When PbCdLi2O4 (No. 74) (Imma order with 46% unlike pairs) is calculated with r2SCAN0, the calculated electronic band gap is 3.0 eV.
We ran DFT-HSE06 on monoclinic ZrO2 (No. 14) and found that its calculated electronic band gap is 5.2 eV. As measured, it has a band gap of 5.5 eV.
We ran HSE06+D3 on CH4N2O (No. 62) (at 6 GPa) and found that its calculated electronic band gap is 6.5 eV.
When Y3CuSe6 (P-1) (+3% uniaxial strain along [001]) is calculated with DFT (LDA), the calculated electronic band gap is 0.0 eV.
We ran DFT-r2SCAN on TaNbN2 (P3m1) and found that its calculated electronic band gap is 0.0 eV.
When ZnCaSSe (No. 186) is calculated with DFT-PBEsol, the calculated electronic band gap is 1.6 eV.
When InAl3STe5 (Cm) (on the lattice of InSb3STe5) is calculated with BEEF-vdW, the calculated electronic band gap is 0.9 eV.
When Zr3CdO (No. 63) is calculated with DFT-HSE06, the calculated electronic band gap is 0.0 eV.
We ran GFN1-xTB (tight binding) on Pt2TiS2Se4 (No. 156) (at 1.5 GPa) (remark: doubtful: it relaxed to a cell whose proportions differ from the given one's by over 8%) and found that its calculated electronic band gap is 0.0 eV.
We ran DFT-PBEsol on MoTa2O8 (No. 35) (+6.75% shear strain between [010] and [001]) (remark: doubtful: the cells may differ in a second way, such as a distortion that only some of them made, so their differences needn't come from the stated change) and found that its calculated electronic band gap is 1.3 eV.
We ran DFT-HSE06 on CoLiCs2I6 (No. 164) and found that its calculated electronic band gap is 1.8 eV.
We ran DFT-PBEsol on Al4RhRu3 (No. 65) and found that its calculated electronic band gap is 0.0 eV.
When ordered Ge1.5Si1.5N4 (No. 146) (+3% uniaxial strain along [0001], other dimensions held) is calculated with DFT-r2SCAN, the calculated electronic band gap is 3.1 eV.
We ran TM on ordered In0.125Ga0.375Al0.5As (No. 5) (at 1.5 GPa) and found that its calculated electronic band gap is 1.1 eV.
We ran DFT (LDA) on TiSOCl6 (No. 2) (-1% biaxial strain in the (001) plane) and found that its calculated electronic band gap is 2.2 eV.
When SrNiS3 (P63/mmc) is calculated with DFT (LDA), the calculated electronic band gap is 0.0 eV.